{"formula": "ordered CdSe₀.₂₅Te₀.₇₅", "sg": "P3m1, No. 156", "case": "(0001) plane strained biaxially by +1%", "xc": "MACE-MPA-0 (machine-learned potential)", "remark": "without LO-TO splitting", "ω_max(Γ) [cm-1]": 169}
{"formula": "ordered Zr₀.₅Ti₀.₅Si", "sg": "Pmn2₁, No. 31", "xc": "PET-OMAD-S (machine-learned potential)", "remark": "without LO-TO splitting", "ω_max(Γ) [cm-1]": 427}
{"formula": "NbW2CN2", "sg": "P-6m2", "xc": "PET-OMAD-S (machine-learned potential)", "remark": "without LO-TO splitting", "ω_max(Γ) [cm-1]": 694}
{"formula": "ordered SrZr₀.₅Ti₀.₅O₃", "sg": "I4/m, No. 87", "case": "-0.5% uniaxial strain parallel to [001]", "xc": "r2SCAN", "remark": "without LO-TO splitting", "ω_max(Γ) [cm-1]": 825}
{"formula": "Ba2ZnMoO6", "sg": "Fm-3m", "xc": "PBE", "remark": "without LO-TO splitting", "ω_max(Γ) [cm-1]": 738, "measured": "highest zone-centre phonon 785 cm⁻¹ (powder, Raman)"}
{"formula": "TiNbI8", "sg": "C2", "xc": "MACE-MPA-0+D3(BJ) (machine-learned potential)", "remark": "without LO-TO splitting", "ω_max(Γ) [cm-1]": 236}
{"formula": "ordered Cd₀.₅Hg₀.₅Ni₂O₄", "sg": "I4̄m2, No. 119", "xc": "PET-OMat-S (machine-learned potential)", "remark": "without LO-TO splitting", "ω_max(Γ) [cm-1]": 614}
{"formula": "ordered Hg₀.₅Zn₀.₅Se", "sg": "P3m1, No. 156", "xc": "r2SCAN", "remark": "without LO-TO splitting", "ω_max(Γ) [cm-1]": 208}
{"formula": "ordered Sn₀.₂₅Ge₁.₇₅Pb", "sg": "Cm, No. 8", "xc": "MACE-MPA-0 (machine-learned potential)", "remark": "without LO-TO splitting", "ω_max(Γ) [cm-1]": 213}
{"formula": "InZnAs", "sg": "F-43m", "xc": "PBEsol", "remark": "without LO-TO splitting", "ω_max(Γ) [cm-1]": 135}
{"formula": "NaSnP", "sg": "P6₃mc, No. 186", "xc": "r2SCAN", "remark": "without LO-TO splitting", "ω_max(Γ) [cm-1]": 323}
{"formula": "Ca3VCAs2", "sg": "P-6m2", "xc": "MACE-MPA-0 (machine-learned potential)", "remark": "without LO-TO splitting", "ω_max(Γ) [cm-1]": 307}
{"formula": "dhcp Al", "sg": "P63/mmc", "xc": "PBEsol", "remark": "without LO-TO splitting", "ω_max(Γ) [cm-1]": 322}
{"formula": "P", "case": "sheet", "xc": "MS2", "remark": "without LO-TO splitting", "ω_max(Γ) [cm-1]": 491}
{"formula": "R8 Ge", "sg": "R-3", "xc": "LDA", "remark": "without LO-TO splitting", "ω_max(Γ) [cm-1]": 269, "measured": "Ge (diamond type, Fd-3m): highest zone-centre phonon 301 cm⁻¹ (Raman scattering)"}
{"formula": "ScNbO4", "sg": "P-4m2", "xc": "PBEsol", "remark": "without LO-TO splitting", "ω_max(Γ) [cm-1]": 656}
{"formula": "ordered AlTe₀.₅Se₀.₅", "sg": "Cm, No. 8", "xc": "PET-OMat-S+D3(BJ) (machine-learned potential)", "remark": "without LO-TO splitting", "ω_max(Γ) [cm-1]": 446}
{"formula": "FeBr₂", "case": "sheet, biaxial in-plane strain ε = +3%", "xc": "LDA", "remark": "without LO-TO splitting", "ω_max(Γ) [cm-1]": 234}
{"formula": "NiAl₇", "sg": "I4/mmm, No. 139", "case": "(001) plane strained biaxially by +3.6%", "xc": "LDA", "remark": "without LO-TO splitting", "ω_max(Γ) [cm-1]": 358}
{"formula": "ordered Ba₀.₅Ca₀.₅Al₄", "sg": "Cmmm, No. 65", "xc": "MACE-MPA-0 (machine-learned potential)", "remark": "without LO-TO splitting", "ω_max(Γ) [cm-1]": 332}
{"formula": "CaB₆", "sg": "Pm3̄m, No. 221", "xc": "r2SCAN", "remark": "doubtful: differences from other cells or methods may come from unequal k-meshes, smearings or other settings; without LO-TO splitting", "ω_max(Γ) [cm-1]": 1282, "measured": "highest zone-centre phonon 1291 cm⁻¹ (13 K, Raman scattering)"}
{"formula": "h-BN", "sg": "P63/mmc", "case": "+1.5% biaxial strain in the (0001) plane, other dimensions held", "xc": "rev-vdW-DF2", "remark": "without LO-TO splitting", "ω_max(Γ) [cm-1]": 1265, "measured": "unstrained BN (hexagonal, AA' stacking, P63/mmc): highest zone-centre phonon 1367 cm⁻¹ (infrared spectroscopy)"}
{"formula": "GaB₂As₃", "sg": "Imm2, No. 44", "case": "(001) plane strained biaxially by +1%", "xc": "PBE", "remark": "without LO-TO splitting", "ω_max(Γ) [cm-1]": 616}
{"formula": "Sr2TiRuO6", "sg": "P4/mmm", "xc": "MACE-MPA-0 (machine-learned potential)", "remark": "without LO-TO splitting", "ω_max(Γ) [cm-1]": 632}
{"formula": "BaAg₂O₂", "sg": "I4₁/amd, No. 141", "xc": "r2SCAN", "remark": "without LO-TO splitting", "ω_max(Γ) [cm-1]": 518}
{"formula": "MgGeN2", "sg": "R-3m", "case": "+2% biaxial strain in the (0001) plane", "xc": "PBEsol", "remark": "without LO-TO splitting", "ω_max(Γ) [cm-1]": 640}
{"formula": "Ag₂ClF", "sg": "P4/mmm, No. 123", "xc": "SevenNet-l3i5 (machine-learned potential)", "remark": "without LO-TO splitting", "ω_max(Γ) [cm-1]": 212}
{"formula": "TiNb₄Ru₅", "sg": "P4/mmm, No. 123", "xc": "PET-OMat-S (machine-learned potential)", "remark": "without LO-TO splitting", "ω_max(Γ) [cm-1]": 275}
{"formula": "ordered Sr₀.₅Ca₀.₅S₀.₅Te₀.₅", "sg": "R3m, No. 160", "xc": "PBE", "remark": "without LO-TO splitting", "ω_max(Γ) [cm-1]": 210}
{"formula": "ScZr₂V", "sg": "Pmm2, No. 25", "xc": "PET-OMat-S (machine-learned potential)", "remark": "without LO-TO splitting", "ω_max(Γ) [cm-1]": 216}
{"formula": "Bi₂Ga₂AlN₅", "sg": "I4̄m2, No. 119", "xc": "PET-OMAD-S (machine-learned potential)", "remark": "without LO-TO splitting", "ω_max(Γ) [cm-1]": 582}
{"formula": "zinc blende Si₀.₅Ge₀.₅", "sg": "F4̄3m, No. 216", "xc": "LDA", "remark": "without LO-TO splitting", "ω_max(Γ) [cm-1]": 416, "measured": "Si0.5Ge0.5 (diamond-type random alloy, Fd-3m): highest zone-centre phonon 490 cm⁻¹ (film, 300 K, Raman scattering)"}